How well do first-principles methods describe Hf6FeSb2 (P-62m)?

Lattice constant a. Calculations give 7.671 Å with GGA-PBEsol. In the lab it is 7.672 Å (polycrystal, powder XRD).

Lattice constant c. Calculations give 3.521 Å with GGA-PBEsol. In the lab it is 3.614 Å (polycrystal, powder XRD).